First-principles data

formula & symmetry & case & theory & volume [Å³ per atom] & observed \\
\hline
V$_{2}$OTeI$_{2}$ & P4mm, no. 99 & 2 GPa & r2SCAN+rVV10 & 21.7 & - \\
Ba1 Ca1 O6 Ti2 & P4/mmm & (001) biaxial strain, ε = +3% & GGA-PBEsol & 12.5 & - \\
Cd$_{4}$Se$_{3}$S & Pm$\bar{3}$m, no. 221 & - & PET-OMAD-S (machine-learned potential) & 21.7 & - \\
InNi$_{2}$Sb & P4/mmm, no. 123 & - & GGA-PBE & 16.5 & - \\
VNbO4 & Cmmm & +1% biaxial strain in the (100) plane & GGA-PBE & 11.3 & - \\
palladium silicide & P$\bar{6}$2m, no. 189 & 5 GPa & GGA-PBEsol & 13.5 & Pd2Si (P-62m) at ambient pressure: volume 13.94 Å³/atom (diffraction) \\
Pb$_{3}$NiP$_{4}$ & I$\bar{4}$2m, no. 121 & +2% (100) biaxial strain & GGA-PBE & 26.5 & - \\
copper indium diselenide & R3m, no. 160 & uniaxial strain ∥ [11$\bar{2}$0]: +1% & PET-OMat-S (machine-learned potential) & 25.4 & unstrained CuInSe2 (I-42d): volume 24.30 Å³/atom (293 K, diffraction) \\